DFT results

According to DFT-PBEsol, C3H9Br2IS (C2/c) (at 4 GPa) has a softest optical mode frequency at q = 0 (negative if unstable) of -51.16 cm-1.
At the AM05 level, the Sc-Co-Ga compound ScCo2Ga2 (#139) (on the lattice of YCo2Ga2) shows a density of states within about 0.2 eV of the Fermi energy of 0.636 states/eV per atom.
At the DFT (r2SCAN) level, Mg8SeTe7 (#42) shows a conduction-band effective mass of 0.22 m_e.
According to DFT-PBEsol, Si5C3 (P-4m2) has a volume of 13.1 Å³ per atom.
At the r2SCAN+SOC level, YHf3N4 (yttrium hafnium nitride) (#194) shows an E_form of -1.91 eV per atom.
According to DFT-PBEsol, the Au-Bi compound AuBi (#65) (on the lattice of AuIn) has a mean distance to the closest neighbouring atom of 2.970 Å and an average of the 12 shortest interatomic distances from the Bi site of 3.067 Å.
According to DFT (r2SCAN), the Nb-W-Ru-Ni compound NbWRuNi5 (#25) (-1% biaxial strain in the (001) plane) has a volume of 12.2 Å³ per atom.
At the PET-OMat-S (machine-learned potential) level, HfRuIn5 (P4/mmm) shows a Hill-averaged shear modulus GH of 28.94 GPa, a Young's modulus (Voigt–Reuss–Hill average) of 77.71 GPa, a second-order elastic constant C11 of 128.7 GPa, a second-order elastic constant C12 of 45.30 GPa, a second-order elastic constant C13 of 72.39 GPa and a second-order elastic constant C33 of 103.7 GPa.
Experiment gives unstrained WCo3 (P63/mmc) a = 5.12, c = 4.116 Å (quoted from experiment). At the DFT-PBEsol level, χ-WCo3 (-0.8% biaxial strain in the (10-10) plane) shows a cell parameter along the c axis of 4.012 Å, a density ρ of 13.57 g/cc, a mean distance to the closest neighbouring atom of 2.454 Å, a minimum first-shell distance around Co of 2.431 Å, a longest Co–neighbour distance in the first coordination sphere of 2.608 Å and a (10-10) out-of-plane strain of 0.580 %.
According to HSE06+SOC, Ba2CaSb2 (barium calcium antimonide) (#164) (on the lattice of Ba2SrSb2) has a computed minimum vertical band gap of 0.839 eV.
At the vdW-DF3-opt1 level, epsilon-TiO (-1.5% biaxial strain in the (0001) plane) shows a computed band-gap energy of 0.00 eV.
In experiments on Al7As4Sb3 (alloy, F-43m), the band gap is 1.64 eV (film, photocurrent spectrum). At the hybrid DFT (HSE06) level, Al7As4Sb3 (R3) shows a computed band-gap energy of 1.87 eV.
According to DFT-PBEsol, the Ru-Al compound RuAl5 (#123) has a volume of 15.4 Å³ per atom.
At the DFT-PBEsol level, Ge6Se5Te (#12) shows a volume of 22.1 Å³ per atom.
At the DFT-PBEsol level, ZrMoSn2S8 (zirconium molybdenum tin sulfide) (#12) shows a volume of 22.3 Å³ per atom.
At the DFT (r2SCAN) level, C7H6N2 (#4) (at 2 GPa) shows a harmonic mean of the directional hole effective masses of 5.021 m_e.
According to MACE-MPA-0 (machine-learned potential), La2Ni3Pd4 (Fmmm) has a volume of 17.5 Å³ per atom.
According to DFT-PBEsol, MgBeZn4S6 (magnesium beryllium zinc sulfide) (#8) has an E_form of -0.94 eV per atom.
At the DFT-PBEsol level, the Co-Ga-Sn compound Co4Ga3Sn (#123) (+1.5% uniaxial strain along [100], other dimensions held) shows a density of states within about 0.2 eV of the Fermi energy of 0.703 states/eV per atom, a strain-induced change in total energy of 2.189 meV per atom and a σ_uniaxial (tensile > 0) of 3.663 GPa.
According to DFT (r2SCAN), RbKP6 (rubidium potassium phosphide) (#125) has a total-energy difference E − E(ordered I422) of -2.135 meV per atom.
According to rVV10, C2H6Hg2O6Te2 (#15) (at 6 GPa) has a volume of 10.6 Å³ per atom.
Experiment gives PbCO3 (Pnma) a band gap of 4.4 eV. At the r2SCANh level, PbCO3 (#59) shows a computed band-gap energy of 4.62 eV.
According to rSCAN, K2Ag2TiSe4 (potassium silver titanium selenide) (#21) has a volume of 27.9 Å³ per atom.
At the DFT-PBEsol level, CrAl3 (I4/mmm) (-1% uniaxial strain along [001]) (remark: not the ground state) shows an a-axis length of 3.800 Å, a cell parameter along the c axis of 15.79 Å, a density ρ of 3.872 g/cc, a mean distance to the closest neighbouring atom of 2.687 Å, a minimum first-shell distance around Cr of 2.687 Å and a longest Cr–neighbour distance in the first coordination sphere of 2.757 Å.
According to DFT (r2SCAN), the Ag-Cr-Rh compound AgCrRh2 (#123) (on the lattice of MgCrRh2) (remark: doubtful: a control may not isolate what it is meant to, or may not be quite as described) has a second-order elastic constant C11 of 177.2 GPa, a second-order elastic constant C12 of 226.4 GPa, a second-order elastic constant C13 of 196.1 GPa, a second-order elastic constant C33 of 219.4 GPa and a second-order elastic constant C44 of 122.1 GPa.
At the DFT (r2SCAN) level, the V-Co compound V11Co (#71) (+2.4% uniaxial strain along [001]) shows a longest V–neighbour distance in the first coordination sphere of 2.601 Å and a mean lateral strain ε_lat of -1.032 %.
At the DFT-PBEsol level, RuInF6 (ruthenium indium fluoride) (#166) (remark: not the ground state) shows a second-order elastic constant C44 of 6.18 GPa, a largest atomic spin magnetic moment of 1.670 Bohr magnetons, a VRH Poisson's ratio of 0.327, a longitudinal sound velocity vl (polycrystalline) of 2.165 km/s, a S-wave velocity of the polycrystalline material of 1.098 km/s and a Debye temperature from elastic wave velocities of 147.4 K.
At the hybrid DFT (HSE06) level, chalcopyrite CdSnAs2 (+1.5% biaxial strain in the (001) plane) shows a volume of 28.6 Å³ per atom.
At the hybrid DFT (HSE06) level, Ca2CdSbBi (#36) shows a volume of 30.6 Å³ per atom.
At the r2SCANh level, Cs2LiRhF6 (cesium lithium rhodium fluoride) (#225) (on the lattice of Rb2LiRhF6) shows a computed band-gap energy of 3.77 eV.
At the rev-vdW-DF2 level, HfTiVSe6 (P3m1) shows a volume of 22.0 Å³ per atom.
At the vdW-DF3-opt2 level, SbB2N3 (P63/m) shows a computed band-gap energy of 0.00 eV.